Computed values

crystal & space group & case & lab value & method & volume per atom [Å^3/atom] \\
\hline
CsSbP$_2$O$_8$ & P$\bar{3}$, No. 147 & -1.6% uniaxial strain along [0001] & unstrained CsSbP2O8 (P-3): volume 15.50 Å³/atom (293 K, diffraction) & MACE-MPA-0 (machine-learned potential) & 16.1 \\